Calculated properties

Crystal  Symmetry  expt.  Theory  Remark  Result
TaIrGe  #216  -  PBEsol  -  elastic tensor component C44 101.2 GPa; isotropic Poisson ratio (VRH) 0.332; polycrystalline P-wave velocity 4.820 km/s; polycrystalline transverse sound velocity 2.415 km/s; θ_D^el 309.7 K
Nb2W3Mo4  #164  -  PET-MAD-S 1.6 (machine-learned potential)  -  elastic tensor component C44 101.9 GPa; isotropic Poisson ratio (VRH) 0.279; polycrystalline P-wave velocity 5.002 km/s; polycrystalline transverse sound velocity 2.772 km/s; θ_D^el 362.9 K
ordered Eu5Mg0.5Cd0.5  #139  -  MACE-MPA-0 (machine-learned potential)  -  elastic tensor component C44 19.04 GPa; isotropic Poisson ratio (VRH) 0.182; polycrystalline P-wave velocity 2.310 km/s; polycrystalline transverse sound velocity 1.440 km/s; θ_D^el 138.8 K
SrTaPt  #129  -  SevenNet-l3i5 (machine-learned potential)  doubtful: it relaxed to a cell whose proportions differ from the given one's by over 8%  elastic tensor component C44 20.46 GPa; isotropic Poisson ratio (VRH) 0.387; polycrystalline P-wave velocity 3.085 km/s; polycrystalline transverse sound velocity 1.326 km/s; θ_D^el 154.4 K
Mg2LaPt2  I4/mmm  -  PET-OMat-S (machine-learned potential)  -  elastic tensor component C44 14.72 GPa; isotropic Poisson ratio (VRH) 0.385; polycrystalline P-wave velocity 3.524 km/s; polycrystalline transverse sound velocity 1.524 km/s; θ_D^el 184.5 K
Ta4ZnC2P  P-6m2  -  MACE-MPA-0 (machine-learned potential)  -  elastic tensor component C44 137.6 GPa; isotropic Poisson ratio (VRH) 0.274; polycrystalline P-wave velocity 5.534 km/s; polycrystalline transverse sound velocity 3.089 km/s; θ_D^el 426.4 K
NaMoCl6  #148  -  PET-OMat-S (machine-learned potential)  -  elastic tensor component C44 6.13 GPa; isotropic Poisson ratio (VRH) 0.237; polycrystalline P-wave velocity 2.424 km/s; polycrystalline transverse sound velocity 1.423 km/s; θ_D^el 155.6 K
ordered CdS0.25Se0.5Te0.25  #121  -  PET-MAD-S 1.6+D3(BJ) (machine-learned potential)  -  elastic tensor component C44 20.90 GPa; isotropic Poisson ratio (VRH) 0.371; polycrystalline P-wave velocity 3.517 km/s; polycrystalline transverse sound velocity 1.592 km/s; θ_D^el 174.2 K
CaTi2Ga4  #139  -  PET-OMAD-S (machine-learned potential)  -  elastic tensor component C44 45.26 GPa; isotropic Poisson ratio (VRH) 0.258; polycrystalline P-wave velocity 4.986 km/s; polycrystalline transverse sound velocity 2.849 km/s; θ_D^el 364.9 K
TaZrCrRu  #99  -  MACE-MPA-0 (machine-learned potential)  -  elastic tensor component C44 62.85 GPa; isotropic Poisson ratio (VRH) 0.310; polycrystalline P-wave velocity 5.228 km/s; polycrystalline transverse sound velocity 2.744 km/s; θ_D^el 360.7 K
roquesite (copper indium disulfide)  -  Debye temperature = 273 K (calorimetric, low-temperature heat capacity)  r²SCAN  -  elastic tensor component C44 39.77 GPa; isotropic Poisson ratio (VRH) 0.334; polycrystalline P-wave velocity 4.794 km/s; polycrystalline transverse sound velocity 2.395 km/s; θ_D^el 289.0 K
ordered In0.25Ga0.75P0.5As0.5  #115  -  PET-OMAD-S (machine-learned potential)  -  elastic tensor component C44 44.37 GPa; isotropic Poisson ratio (VRH) 0.282; Vickers hardness predicted by an empirical model 5.176 GPa; polycrystalline P-wave velocity 4.793 km/s; polycrystalline transverse sound velocity 2.641 km/s; θ_D^el 309.8 K
MoW2N3  #155  -  PET-MAD-S 1.6 (machine-learned potential)  -  elastic tensor component C44 94.98 GPa; isotropic Poisson ratio (VRH) 0.324; polycrystalline P-wave velocity 5.996 km/s; polycrystalline transverse sound velocity 3.060 km/s; θ_D^el 472.3 K
In2Ga5As7  #160  -  MACE-MPA-0+D3(BJ) (machine-learned potential)  -  elastic tensor component C44 23.72 GPa; isotropic Poisson ratio (VRH) 0.312; Vickers hardness predicted by an empirical model 4.197 GPa; polycrystalline P-wave velocity 4.364 km/s; polycrystalline transverse sound velocity 2.281 km/s; θ_D^el 261.7 K
BaSrZnAg  #216  -  PBEsol  -  elastic tensor component C44 18.24 GPa; intraband plasma frequency ω_p (isotropic average) 4.211 eV; product of resistivity and electron mean free path, averaged over directions 14.41 10⁻¹⁶ Ω m²; isotropic Poisson ratio (VRH) 0.267; polycrystalline P-wave velocity 2.988 km/s; polycrystalline transverse sound velocity 1.685 km/s
In5AlP3As3  #156  -  PET-OMat-S (machine-learned potential)  -  elastic tensor component C44 26.41 GPa; isotropic Poisson ratio (VRH) 0.272; Vickers hardness predicted by an empirical model 4.497 GPa; polycrystalline P-wave velocity 4.495 km/s; polycrystalline transverse sound velocity 2.514 km/s; θ_D^el 277.8 K